{"compound": "NaInF4", "space_group": "R-3m", "method": "PBEsol", "elastic stiffness constant C33 [GPa]": 81.54, "elastic stiffness constant C44 [GPa]": 31.91, "Hill-averaged Poisson ratio": 0.317, "longitudinal acoustic velocity (polycrystalline average) [km/s]": 4.611, "polycrystalline transverse sound velocity [km/s]": 2.386, "ΘD (elastic) [K]": 340.1}
{"compound": "MoSSe", "space_group": "P-3m1", "method": "PBE+D3(BJ)", "E_f [eV atom⁻¹]": -0.83}
{"compound": "lonsdaleite Si", "method": "GFN1-xTB (tight binding)", "average volume per atom [A^3/atom]": 22.0, "lab value": "Si (Fd-3m): volume = 20.02 Å³/atom (diffraction)"}
{"compound": "Ti2SiGe", "space_group": "P2/m", "method": "PBE", "average volume per atom [A^3/atom]": 15.4}
{"compound": "IrPt3Si4", "space_group": "Pm", "method": "PBE", "E_f [eV atom⁻¹]": -0.71}
{"compound": "Sr2Br3I", "space_group": "P-6m2", "system": "+2.25% biaxial strain in the (10-10) plane", "method": "PET-OMAD-S+D3(BJ) (machine-learned potential)", "E(ε) − E(0) [meV atom⁻¹]": 5.486, "avg. in-plane stress (+ = tension) [GPa]": 0.876}
{"compound": "SnCaHf2O6", "space_group": "Amm2", "method": "PBE", "E_f [eV atom⁻¹]": -2.84}
{"compound": "MgLi2", "space_group": "Fd-3m", "system": "+1% biaxial strain in the (001) plane", "method": "PBEsol", "average volume per atom [A^3/atom]": 20.0}